SmPO4 [P2_1/c, monoclinic] / HSE06 hybrid DFT / lattice parameter along the a axis 6.352 Å / cell length b 6.908 Å / unit-cell parameter c 8.045 Å / crystallographic angle β 125.84 ° [experimental value: b = 6.888 Å (diffraction, on the paper's own axes)]